Simulation summary

With RPBE, we obtain for InScAl2O6 [I-42m] (on the lattice of YScAl2O6) a calculated direct gap Eg,dir of 1.527 eV.
Calculations on GeSi3O8 [#143] with GGA-PBE yield a calculated direct gap Eg,dir of 4.761 eV.
With HSE06@PBE, we obtain for LiC [#71] ((010) plane strained biaxially by +1%) a calculated direct gap Eg,dir of 4.601 eV.
Calculations on AsPN2Cl4 [#8] (uniaxial [010] strain of +3%) with HSE06@PBE yield a calculated direct gap Eg,dir of 4.425 eV.
Calculations on MgZn2Te3 [Cm] (+3% uniaxial strain along [100]) with PBEsol0 yield a calculated direct gap Eg,dir of 2.657 eV.
With GW (G0W0@PBE), we obtain for HfNiSi [#216] a calculated direct gap Eg,dir of 1.870 eV.
Calculations on WMoS2Se2 [#156] ((0001) plane strained biaxially by +1.2%) with PBE+D3(BJ) yield a calculated direct gap Eg,dir of 1.323 eV. In the lab, WMoS2Se2 (alloy, P63/mmc) shows an optical gap of 1.74 eV (nanostructure, UV-Vis absorbance).
Calculations on Al3InP4 [#215] (uniaxial strain ∥ [001]: +1%, transverse dimensions constant) with B3LYP yield a calculated direct gap Eg,dir of 3.024 eV.
With GGA-PBE, we obtain for In2Al3P2As3 [#160] a calculated direct gap Eg,dir of 0.748 eV.
With HSE06@PBE, we obtain for BPO4 (boron phosphate) [#1] ((001) plane strained biaxially by -1%) a calculated direct gap Eg,dir of 7.766 eV.
Calculations on Ca2BiCl [#156] (cell parameters taken from Ca2SbCl) with GW (G0W0@PBEsol) yield a calculated direct gap Eg,dir of 1.418 eV.
With GGA-PBE, we obtain for bulk Janus 3R-MoSSe (+2% equibiaxial strain in (0001), other strain components zero) a calculated direct gap Eg,dir of 1.432 eV.
Calculations on wurtzite indium phosphide [#186] (uniaxial strain ∥ [0001]: +3.6%, transverse dimensions constant) with PBE0@PBE yield a calculated direct gap Eg,dir of 1.645 eV. As measured, InP (P63mc) has a band gap of 1.42 eV (nanostructure, 300 K, photoluminescence).
With rev-vdW-DF2, we obtain for InAlAsCl [R3m] a calculated direct gap Eg,dir of 1.497 eV.
With r2SCAN meta-GGA, we obtain for GaInO3 [#194] (cell parameters taken from ScInO3) a calculated direct gap Eg,dir of 1.545 eV. Measurements on unstrained GaInO3 (β-Ga2O3 type, C2/m) find a band gap of 3.3 eV (approximate).
Calculations on CdZnO2 [#115] ((001) plane strained biaxially by +2.4%) with r2SCAN+D3(BJ) yield a calculated direct gap Eg,dir of 0.420 eV.